First-principles data

compound; space group; system; functional; remark; result; expt.
CsVAs2Te7; C2; -; DFT-r2SCAN; -; largest single-site spin moment (m_max) 1.885 μB; -
Hf3Co2Cu2Sn4; C2/m; -; DFT-PBE; -; largest single-site spin moment (m_max) 0.340 μB; -
MgNi2V2O8; P21/c; -; DFT-r2SCAN; -; largest single-site spin moment (m_max) 1.660 μB; -
Na2Bi2Fe2O7; P-3m1; -; DFT-r2SCAN; -; largest single-site spin moment (m_max) 3.960 μB; -
Ta4Cr2B; Fd-3m; -; DFT-PBE; -; largest single-site spin moment (m_max) 0.010 μB; -
rutile-type vanadium(II) fluoride; -; (001) in-plane biaxial strain of -0.5%; DFT-PBEsol; -; "largest single-site spin moment (m_max) 2.686 μB; strain-induced change in total energy 0.474 meV per atom; mean biaxial stress (tension positive) -0.764 GPa"; -
K2MoAgBr6; Fm-3m; -; revPBE; -; largest single-site spin moment (m_max) 2.585 μB; -
CuSn2ZnO4; P4/nmm; -; r2SCAN+D3(BJ); doubtful; largest single-site spin moment (m_max) 0.220 μB; -
Sr2ScRuO6; R-3; lattice parameters set to Sr2LaRuO6 values; DFT-PBE; -; largest single-site spin moment (m_max) 1.954 μB; unstrained Sr2ScRuO6 (P21/c): ordered moment 1.97 μB (for Ru, 3 K, neutron powder diffraction)
Zr2V3N5; R-3m; uniaxial [0001] strain of -0.75%; DFT-PBE; doubtful; largest single-site spin moment (m_max) 0.306 μB; -
NiSnO2Cl2; -; two-dimensional structure, uniaxial strain of -0.75% parallel to the shortest primitive vector; rSCAN; -; largest single-site spin moment (m_max) 1.604 μB; -
MnNiV4O12; C2; -; DFT-r2SCAN; -; largest single-site spin moment (m_max) 4.430 μB; -
Ba2Y2Ni4O11; Cmmm; -; PBE+U; -; largest single-site spin moment (m_max) 1.440 μB; -
orthorhombic chromium orthovanadate; -; -; DFT-r2SCAN; not the ground state; largest single-site spin moment (m_max) 2.817 μB; ordered moment 2.1 μB (powder, for Cr, 4.2 K, low-resolution neutron diffraction)
Be3CoO4; I-42m; -; DFT-HSE06; -; largest single-site spin moment (m_max) 2.431 μB; -
AgCu2NiF7; P-1; -; DFT-r2SCAN; -; largest single-site spin moment (m_max) 1.750 μB; -
EuIn2Si2; P4mm; uniaxial [001] strain of +2.4%; DFT-r2SCAN; -; largest single-site spin moment (m_max) 6.536 μB; -
AgNi3F7; Imma; -; PBE+U; -; largest single-site spin moment (m_max) 1.850 μB; -
manganese(II) telluride; Cmcm; (001) in-plane biaxial strain of +4.5%; DFT-HSE06; -; largest single-site spin moment (m_max) 4.368 μB; unstrained MnTe (NiAs type, P63/mmc): ordered moment 5 μB (for Mn)
NaCaMnF6; C2/c; -; PBE+U; -; largest single-site spin moment (m_max) 3.820 μB; -
GeCrTe3; -; sheet; DFT-HSE06; -; largest single-site spin moment (m_max) 3.376 μB; -
Rh3O4; Fd-3m; -; WC; -; largest single-site spin moment (m_max) 1.204 μB; -
La2PtVO6; P4/mmm; -; DFT-PBEsol; doubtful; largest single-site spin moment (m_max) 1.541 μB; -
MnNbI6; P-31m; -; DFT-PBE; -; largest single-site spin moment (m_max) 4.455 μB; -
Ti13Cr8Al9; R3m; -; DFT-PBE; -; largest single-site spin moment (m_max) 3.020 μB; -
Li4Co3OF8; Cm; -; DFT-r2SCAN; -; largest single-site spin moment (m_max) 2.622 μB; -
MgCo4O5; P3m1; -; DFT-r2SCAN; -; largest single-site spin moment (m_max) 2.630 μB; -
CuRh2O4; Fd-3m; -; DFT-PBE; -; largest single-site spin moment (m_max) 0.165 μB; CuRh2O4 (tetragonally distorted spinel, I41/amd): ordered moment 0.56 μB (powder, for Cu, 4 K, neutron scattering)
ordered NiW0.5Mo0.5O4; C2/m; -; PBE+U; -; largest single-site spin moment (m_max) 1.800 μB; -
Mg3GdNi8; R3m; -; PBE+U; -; largest single-site spin moment (m_max) 6.920 μB; -
Co4Ga13P4; F-43m; -; DFT-PBE; -; largest single-site spin moment (m_max) 0.000 μB; -
CsLiMnO3; Cmcm; -; DFT-r2SCAN; -; largest single-site spin moment (m_max) 2.710 μB; -